First-principles data

Compound, Symmetry, Case, Functional, Result, lab value
antiperovskite Mn₃GaC, -, -, r2SCAN, computed band gap 0.00 eV, -
GaSBr, Pmmn, "sheet, 1 layer", MS2, ionization potential 6.63 eV, -
Li₂AgBr₃, C2/m, "(010) face, film thickness 12.0 Å", PBE0@PBE, electron affinity 2.70 eV, -
TlBi₂, P6/mmm, "(11-20) face, film thickness 5.8 Å", PET-OMAD-S (machine-learned potential), surface energy 0.26 J/m², -
Cu3Zn3P4, P-43m, "S substituting for P, 6.25% S", PBE, density of states within about 0.4 eV of the Fermi level 0.389 states/eV per atom, -
WSSe, P-3m1, "atomically thin sheet, 1 layer thick", r2SCAN+D3(BJ), cleavage energy 0.46 J/m², -
HgTe, P3221, "In substituting for Hg, 1 in 12", LDA, computed widest gap near the Fermi level 0.332 eV; computed gap between filled and empty levels 0.000 eV, "undoped HgTe (F-43m): band gap = 0 eV (a semimetal, at an unstated temperature)"
TaW, Pm-3m, -, PET-MAD-S 1.6 (machine-learned potential), volume 16.9 Å³ per atom, -